According to HSE, omega-phase titanium has a computed band gap Eg of 0.00 eV. Experiment gives Ti (P63/mmc) a band gap of 0 eV (a metal, no gap). At the GGA-PBEsol level, the (101) surface of Hf5NbFe4 (P4/mmm) (9.2 Å film) (remark: doubtful) shows a WF of 4.02 eV. At the r²SCAN level, a (11-20)-oriented BaMnWO6 surface (P312) (5.1 Å film) shows a largest local spin magnetic moment μ_spin of 2.397 μB. According to mBEEF, neutral B in an interstitial position (B_{i}) in WRh7 (Fm-3m) (32-atom cell, Rh-rich) (remark: doubtful: it includes the strain energy of another functional's geometry) has an energy of formation of -0.03 eV. At the r²SCAN level, a (11-20)-oriented ZrTiAs2 surface (P-3m1) (9.2 Å film) shows a specific surface energy of 1.48 J/m2. According to GGA-PBEsol, a neutral vacancy on the Hf sublattice (V_{Hf}) in Hf2WIrO8 (Cmmm) (24-atom cell) has a net spin magnetization integrated over the cell of 2 μB and a largest local spin magnetic moment μ_spin of 0.708 μB. At the HSE level, Cd4MnS4Se (I-4) shows a magnetization M of 0.50 Bohr magnetons per atom. According to HSE, a (11-20)-oriented HfTe surface (P-6m2) (9.2 Å film) has a computed band gap Eg of 0.00 eV. According to GGA-PBEsol, Ti5MoRu4 (P4/mmm) has a ΔEf of -0.62 eV per atom. According to r²SCAN, a Cl-for-Te substitution (Cl_{Te}) (site 7 of 8) in Cd3Zn5Te8 (P1) (1 in 16) has a substitution energy E_sub of 0.56 eV. According to r²SCAN, a (11-20)-oriented TiPd2In surface (P6_3/mmc) (8.7 Å film) has a specific surface energy of 1.58 J/m2. According to WC, BaZnGe3 (I4mm) has an electronic DOS in a window of about ±0.4 eV centered on the Fermi energy of 0.320 states/eV per atom. According to PET-OMat-S (machine-learned potential), Si substituting for P (next to 3 Al and 1 In) in InAl3P2As2 (P1) (1 in 12) has a substitution energy E_sub of 1.71 eV. According to HSE, Co4Fe3Ni (P-4m2) has a computed band gap Eg of 0.00 eV. According to r²SCAN, a (110)-oriented Sr2Ca surface (I4/mmm) (11.6 Å film) has an electronic DOS in a window of about ±0.2 eV centered on the Fermi energy of 1.247 states/eV per atom. At the HSE12 level, a (110)-oriented HfTa5Mo4 surface (P4/mmm) (9.1 Å film) shows an electronic DOS in a window of about ±0.2 eV centered on the Fermi energy of 0.523 states/eV per atom.